{"formula": "Sr4NiPtCu2P4", "sg": "Imm2", "xc": "MACE-MPA-0 (machine-learned potential)", "cell volume per atom [Å³/atom]": 21.1}
{"formula": "TiNiAl", "sg": "P6₃/mmc", "xc": "r²SCAN", "theoretical density [g cm⁻³]": 5.395, "average nearest-neighbor distance [angstrom]": 2.512, "unit-cell parameter a [angstrom]": 4.246, "unit-cell edge length c [angstrom]": 5.264, "average distance from the Ni site to its 11 nearest neighbors [angstrom]": 2.665}
{"formula": "ScPt2Ag", "sg": "I4/mmm", "xc": "GGA-PBEsol", "bulk modulus B [GPa]": 180}
{"formula": "Nb5As2P3", "sg": "P-6m2", "xc": "PET-OMat-S (machine-learned potential)", "G_VRH [GPa]": 108.0, "polycrystalline Young's modulus (Hill) [GPa]": 268.7, "second-order elastic constant C11 [GPa]": 250.7, "second-order elastic constant C12 [GPa]": 111.0, "second-order elastic constant C13 [GPa]": 123.2, "second-order elastic constant C33 [GPa]": 391.6}
{"formula": "Zr3VC2N2", "sg": "P-6m2", "xc": "DFT-LDA", "density of states within about 0.2 eV of the Fermi energy [states/eV per atom]": 0.369}
{"formula": "BaLaZr₂O₅", "sg": "P4/mmm", "xc": "WC", "calculated bandgap energy [eV]": 0.00}
{"formula": "Ba₂HfS₂Se₂", "sg": "I4/mmm", "xc": "r²SCAN", "cell volume per atom [Å³/atom]": 28.9}
{"formula": "KYS2", "sg": "R-3m", "case": "+2% biaxial strain in the (11-20) plane", "xc": "DD-r2SCANH", "calculated minimum direct energy gap [eV]": 4.862}
{"formula": "CeSnO4", "sg": "P4/nmm", "case": "2 + 2 superlattice", "xc": "HSE", "formation energy per atom [eV atom⁻¹]": -2.45}
{"formula": "Hg₂GeSiAs₄", "sg": "I-4", "xc": "revTPSS", "remark": "doubtful: it includes the strain energy of another functional's geometry", "formation energy per atom [eV atom⁻¹]": 0.05}
{"formula": "AgSnBi", "sg": "F-43m", "xc": "OFR2", "formation energy per atom [eV atom⁻¹]": 0.09}
{"formula": "Sc₃InAl₂N₆", "sg": "P-3m1", "xc": "DFT-LDA", "cell volume per atom [Å³/atom]": 10.2}
{"formula": "VNb2CN2", "sg": "Amm2", "case": "on the lattice of TaNb2CN2", "xc": "r²SCAN", "electron-phonon resistivity at 300 K [μΩ cm]": 44.0}
{"formula": "InAl3N3Sb", "sg": "P3m1", "xc": "r2SCAN+rVV10", "theoretical density [g cm⁻³]": 5.022, "average nearest-neighbor distance [angstrom]": 2.041, "unit-cell parameter a [angstrom]": 3.119, "unit-cell edge length c [angstrom]": 14.11, "average distance from the In site to its first coordination shell [angstrom]": 2.264}
{"formula": "Cu3Al2", "sg": "I4/mmm", "xc": "HSE", "calculated bandgap energy [eV]": 0.00, "observed": "Cu3Al2 (δ): band gap = 0 eV (metallic, no gap)"}
{"formula": "In4P2BiSb", "sg": "P3m1", "xc": "DFT-LDA", "formation energy per atom [eV atom⁻¹]": -0.05}
{"formula": "RbLi₂As", "sg": "R-3m", "case": "in the unit cell of RbLi₂Sb", "xc": "GGA-PBEsol", "calculated bandgap energy [eV]": 0.40}
{"formula": "Mg₂Zn₃O₅", "sg": "I-4m2", "case": "-1% (001) biaxial strain", "xc": "r²SCAN", "average lattice thermal conductivity at room temperature [W/mK]": 28.43, "phonon thermal conductivity κ_ph in the plane normal to c at room temperature [W/mK]": 33.80, "mean phonon thermal conductivity κ_ph at room temperature, excluding phonon-isotope scattering [W/mK]": 30.63}
{"formula": "ZrZnBi", "sg": "I4/mmm", "xc": "HISS+SOC", "calculated bandgap energy [eV]": 0.00}
{"formula": "NiAs-type chromium(II) sulfide", "case": "in the unit cell of NbS", "xc": "HSEsol", "calculated bandgap energy [eV]": 0.00}
{"formula": "Ni₃PdTl₈", "sg": "Pm-3m", "xc": "r²SCAN", "remark": "doubtful", "density of states within about 0.4 eV of the Fermi energy [states/eV per atom]": 0.512}
{"formula": "Mg2Si2PSbAs2", "sg": "C2", "xc": "SevenNet-l3i5 (machine-learned potential)", "formation energy per atom [eV atom⁻¹]": -0.25}
{"formula": "Pd₃In", "sg": "Pm-3m", "xc": "mBEEF", "cell volume per atom [Å³/atom]": 15.8}
{"formula": "L12 Pt₃Ni", "xc": "GGA-PBEsol", "remark": "doubtful", "degree of spin polarisation around E_F [%]": -44.15}
{"formula": "Cd4HgSeTe4", "sg": "I-4", "xc": "Stillinger-Weber (force field)", "cell volume per atom [Å³/atom]": 32.6}
{"formula": "MgTiTeO₆", "sg": "P312", "xc": "PBEsol+DMFT", "largest screened d-shell local moment in the paramagnetic phase [Bohr magnetons]": 0.045, "maximum short-time (τ = 0) d-shell moment [Bohr magnetons]": 1.143}
{"formula": "BaHgAsH", "sg": "P4/nmm", "case": "-1% biaxial strain in the (001) plane", "xc": "DFT-LDA", "cell volume per atom [Å³/atom]": 20.9}
{"formula": "Cs2K2Mg4SbAs3", "sg": "I4mm", "case": "+0.75% biaxial strain in the (001) plane", "xc": "r²SCAN", "remark": "without LO-TO splitting", "highest phonon wavenumber at q = 0 (without LO–TO splitting) [1/cm]": 309}
{"formula": "Pb₃SnSe₃Te", "sg": "R3m", "case": "-2% (0001) biaxial strain", "xc": "GFN1-xTB (tight binding)", "strain energy per atom [meV per atom]": 5.269, "avg. in-plane stress (+ = tension) [GPa]": -1.577}
{"formula": "Ba₂ZnO₃", "sg": "Immm", "xc": "rigid-ion Morse (force field)", "remark": "doubtful: it relaxed to a cell whose proportions differ from the given one's by over 8%", "cell volume per atom [Å³/atom]": 17.5, "observed": "Ba2ZnO3 (C2/c): volume = 17.36 Å³/atom (diffraction)"}
{"formula": "Ta2VCN2", "sg": "Ama2", "xc": "GGA-PBEsol", "formation energy per atom [eV atom⁻¹]": -0.89}
{"formula": "molybdenum monoboride", "sg": "I4₁/amd", "case": "+0.75% [110]/[001] shear strain", "xc": "HSE", "calculated bandgap energy [eV]": 0.00, "observed": "unstrained MoB (α, I41/amd): band gap = 0 eV (metallic, no gap)"}